According to r²SCAN, WAl₂ [Fm-3m] has a density of 7.056 g/cm³, a mean distance to the nearest neighbour of 2.629 Å, a lattice constant a of 6.072 Å and a mean distance from the W site to its 8 nearest neighbours of 2.629 Å.

At the GGA-PBEsol level, Co₂Rh [I4/mcm] shows a density of 9.588 g/cm³, a mean distance to the nearest neighbour of 2.277 Å, a lattice constant a of 5.600 Å, a lattice constant c of 4.877 Å and a mean distance from the Rh site to its 10 nearest neighbours of 2.477 Å.

According to GGA-PBEsol, HfZrGeSnO₈ [I-4] has a density of 7.505 g/cm³, a mean distance to the nearest neighbour of 1.927 Å, a lattice constant a of 4.976 Å, a lattice constant c of 10.53 Å and a mean distance from the Sn site to its 4 nearest neighbours of 1.985 Å.

At the rVV10 level, GeGa₃SbSe₇ [P3m1] shows a density of 5.491 g/cm³, a mean distance to the nearest neighbour of 2.688 Å, a lattice constant a of 3.906 Å, a lattice constant c of 21.89 Å and a mean distance from the Ga site to its 6 nearest neighbours of 2.728 Å.

According to GGA-PBEsol, RuTaO4 [Cmmm] has a density of 8.637 g/cm³, a mean distance to the nearest neighbour of 1.997 Å, a lattice constant a of 6.483 Å, a lattice constant b of 6.596 Å, a lattice constant c of 3.111 Å and a mean distance from the Ta site to its 6 nearest neighbours of 2.003 Å.

According to PBE+D3(BJ), VSn₂S₃Se₃ [P3m1] has a density of 5.194 g/cm³, a mean distance to the nearest neighbour of 2.561 Å, a lattice constant a of 3.636 Å, a lattice constant c of 17.36 Å and a mean distance from the V site to its 6 nearest neighbours of 2.492 Å.

According to GGA-PBE, Pt₅AlP [P4/mmm] has a density of 16.05 g/cm³, a mean distance to the nearest neighbour of 2.550 Å, a lattice constant a of 3.944 Å, a lattice constant c of 6.870 Å and a mean distance from the Al site to its 12 nearest neighbours of 2.790 Å. When it is measured, a = 3.898, c = 6.806 Å (tetragonal 1-5-1 layered structure, 300 K, synchrotron powder XRD).

According to GGA-PBE, gamma-Fe₂SiO₄ [Fd-3m] has a density of 4.808 g/cm³, a mean distance to the nearest neighbour of 1.798 Å, a lattice constant a of 8.257 Å and a mean distance from the Fe site to its 6 nearest neighbours of 2.140 Å. In experiments on it, the density is 4.85 g/cm³ (spinel) and a = 8.237 Å (single crystal, single-crystal X-ray diffraction).

According to GGA-PBEsol, K₂MnF₆ [Fm-3m] has a density of 3.043 g/cm³, a mean distance to the nearest neighbour of 2.056 Å, a lattice constant a of 8.141 Å and a mean distance from the K site to its 12 nearest neighbours of 2.886 Å. In the lab, K2MnF6 (Fm-3m) shows a density of 2.891 g/cm³ (cubic, K2PtCl6 type, X-ray diffraction) and a = 8.28 Å (cubic, K2PtCl6 type, X-ray diffraction).

At the GGA-PBE level, ZnSc2Se4 [I-42m] shows a density of 3.844 g/cm³, a mean distance to the nearest neighbour of 2.523 Å, a lattice constant a of 5.983 Å, a lattice constant c of 11.37 Å and a mean distance from the Sc site to its 4 nearest neighbours of 2.588 Å.

According to LDA, RbAgF₃ [Pm-3m] (Cmmm starting structure) has a density of 5.389 g/cm³, a mean distance to the nearest neighbour of 2.305 Å, a lattice constant a of 4.257 Å and a shortest distance from Ag to another atom of 2.128 Å.

According to GGA-PBEsol, alpha-LiGaO2 [R-3m] has a density of 5.093 g/cm³, a mean distance to the nearest neighbour of 2.038 Å, a lattice constant a of 2.916 Å, a lattice constant c of 14.43 Å and a mean distance from the Ga site to its 6 nearest neighbours of 2.004 Å. Experimentally, it has a = 2.911, c = 14.466 Å (powder). Experimentally, LiGaO2 (orthorhombic, class 2mm, Pna21) has a density of 4.19 g/cm³.

At the GGA-PBEsol level, Zn₃HgTe₄ [P6₃mc] shows a density of 6.403 g/cm³, a mean distance to the nearest neighbour of 2.651 Å, a lattice constant a of 8.705 Å, a lattice constant c of 7.170 Å and a mean distance from the Hg site to its 4 nearest neighbours of 2.798 Å.

According to PBE+D3(BJ), Mg₂CuHgO₄ [R3m] has a density of 7.396 g/cm³, a mean distance to the nearest neighbour of 2.134 Å, a lattice constant a of 3.049 Å, a lattice constant c of 31.52 Å and a mean distance from the Cu site to its 6 nearest neighbours of 2.103 Å.

At the PBE+D3(BJ) level, ScIn₂P₂Bi [P-6m2] shows a density of 5.123 g/cm³, a mean distance to the nearest neighbour of 2.711 Å, a lattice constant a of 4.656 Å, a lattice constant c of 9.418 Å and a mean distance from the Bi site to its 5 nearest neighbours of 2.886 Å.

At the GGA-PBEsol level, La₃Sn₇ [Cmmm] shows a density of 7.561 g/cm³, a mean distance to the nearest neighbour of 3.223 Å, a lattice constant a of 4.571 Å, a lattice constant b of 25.72 Å, a lattice constant c of 4.661 Å and a mean distance from the Sn site to its first shell of neighbours of 3.292 Å. Measurements on it find a = 4.578, b = 26.284, c = 4.68 Å (polycrystal, powder X-ray diffraction, on the paper's own axes).